Simulation summary

According to PBEsol0, rocksalt ClLi has a computed E_g (direct) of 8.502 eV. In the lab, ClLi (Fm-3m) shows a band gap of 9.5 eV (rock-salt, approximate).

According to hybrid DFT (HSE06), Ga2O3 (space group #160) has a computed E_g (direct) of 3.781 eV. In the lab, Ga2O3 (β, C2/m) shows a smallest direct gap of 4.9 eV (ARPES).

At the GW (G0W0@PBEsol) level, AsGa2P (space group #8) shows a computed E_g (direct) of 1.611 eV. When GaP0.5As0.5 (alloy, F-43m) is measured, the smallest direct gap is 2.04 eV (polycrystal, 1e+17 carriers per cm³, 300 K, electroreflectance).

At the HSE06@PBE level, CdSSeZn (space group #156) (-1.5% (11-20) biaxial strain) shows a computed E_g (direct) of 1.700 eV. Experiment gives Cd0.5Zn0.5S0.5Se0.5 (wurtzite, P63mc) a band gap of 2.45 eV (film, 300 K, optical transmission).

At the hybrid DFT (HSE06) level, HgSSeZn (space group #25) (+1.5% (001) biaxial strain) shows a computed E_g (direct) of 1.097 eV.

According to HSE06@PBE, BiHfKO6Sr (space group #216) has a computed E_g (direct) of 2.970 eV.

According to HSE03, Al4PAs3 (space group Cm) has a computed E_g (direct) of 2.280 eV.

According to PBE0@PBE, O4PdSe (space group #15) (under +2.4% shear between [100] and [010]) has a computed E_g (direct) of 4.036 eV.

According to DFT (PBEsol), BNaO2 (space group #14) has a computed E_g (direct) of 4.252 eV.

According to DFT (r2SCAN), orthorhombic BiNbO4 has a computed E_g (direct) of 3.550 eV. Experimentally, BiNbO4 (P-1) has a band gap of 3.36 eV (powder, diffuse reflectance).

According to DFT (LDA), N8Si5Zr (space group #166) has a computed E_g (direct) of 1.455 eV.

According to TPSS, GeMgO6Sn2 (space group #146) has a computed E_g (direct) of 2.155 eV.

According to rVV10, Sn3GeO4 (space group Cm) (at 3 GPa) has a computed E_g (direct) of 1.636 eV.

At the LAK level, NaYbS2 (space group R-3m) (+2% uniaxial strain along [0001]) (remark: 4f levels left out) shows a computed E_g (direct) of 3.920 eV.

At the hybrid DFT (HSE06) level, Hg3SeTe5Zn3 (space group #156) (+0.5% (0001) biaxial strain) shows a computed E_g (direct) of 0.539 eV.

At the GW (G0W0@PBEsol) level, MoSTe (space group #8) shows a computed E_g (direct) of 1.247 eV.

According to GW (G0W0@PBE), GeMgN2 (space group #160) has a computed E_g (direct) of 1.341 eV. As measured, GeMgN2 (Pna21) has a band gap of 4.28 eV (film, optical transmittance).

At the HSE03 level, an isolated sheet of BrGe2P shows a computed E_g (direct) of 1.606 eV.

At the HSE06@PBE level, KNbO3 (space group Amm2) (started as Amm2) shows a computed E_g (direct) of 4.650 eV.

At the hybrid DFT (HSE06) level, MgS (space group P63mc) (-2.25% biaxial strain in the (11-20) plane, other dimensions held) shows a computed E_g (direct) of 4.750 eV.

At the DFT (PBEsol) level, S2Se2SiSn (space group #5) (+4.5% (001) biaxial strain) shows a computed E_g (direct) of 1.677 eV.

According to HSE06@PBE, Ga3NP2 (space group #9) has a computed E_g (direct) of 1.723 eV.

According to HSE06@PBE, InGa3S4 (space group P3m1) has a computed E_g (direct) of 2.110 eV.

At the DFT (PBE) level, ScLuO3 (space group P3m1) (on the lattice of AlLuO3) shows a computed E_g (direct) of 4.577 eV.